Within PET-OMAD-S (machine-learned potential), GeSi3C6 (Cm) (at 15 GPa) is found to have a lowest optical phonon frequency at Γ (imaginary shown as negative) of 146.3 cm⁻¹. Within hybrid DFT (HSE06), KSrBi (F-43m) is found to have a computed direct band gap of 1.481 eV. iron diboride (Pnma) (at 20 GPa) was studied in PET-OMAD-S (machine-learned potential), where its volume equals 6.6 Å3/atom. In experiments on FeB2 (P6/mmm) at ambient pressure, the volume is 8.12 Å³/atom (diffraction). Within HISS+SOC, Cu2ZnGeS3Te (Cm) (remark: without LO-TO splitting) is found to have a maximum zone-center phonon frequency (no LO-TO splitting) of 388 cm⁻¹. Within DFT (PBEsol), Sc2TiCo3 (P2/m) is found to have a lattice parameter a of 4.306 angstrom, a b-axis lattice constant of 3.006 angstrom, a c-axis lattice parameter of 6.809 angstrom, a density ρ of 6.246 g/cc, a nearest-neighbor distance averaged over all atoms of 2.559 angstrom and a mean Sc–neighbor distance (14 nearest neighbors) of 2.821 angstrom. Within rVV10, HfRuI6 (P-31m) (remark: doubtful) is found to have a hole conductivity effective mass (directional harmonic mean) of 6.737 m_e. ZrTiGe (P-62m) was studied in MACE-MPA-0 (machine-learned potential), where its incompressibility equals 141 GPa. Cd2Hg3S3Se2 (Imm2) (+2.4% biaxial strain in the (001) plane) was studied in Stillinger-Weber (force field), where its lowest optical phonon frequency at Γ (imaginary shown as negative) equals 43.80 cm⁻¹. Cu2MgSiTe4 (I-42m) was studied in DFT (r2SCAN), where its computed energy band gap equals 1.01 eV. Within r2SCAN+rVV10, Sc2CuAgSe4 (Cm) (remark: doubtful: it includes the strain energy of another functional's geometry) is found to have a formation energy of -1.25 eV per atom. Within PET-OMat-S (machine-learned potential), Sc2RuCd2 (I4/mmm) is found to have an elastic modulus C44 of 45.16 GPa, a Poisson's ratio from the Hill-averaged bulk and shear moduli of 0.273, a longitudinal wave velocity of the polycrystalline aggregate of 4.200 km/s, a shear sound speed (polycrystalline) of 2.347 km/s and a Θ_D (elastic) of 285.8 K. Within DFT (PBEsol), Ga4S4TeSe (Imm2) is found to have a volume of 24.8 Å3/atom.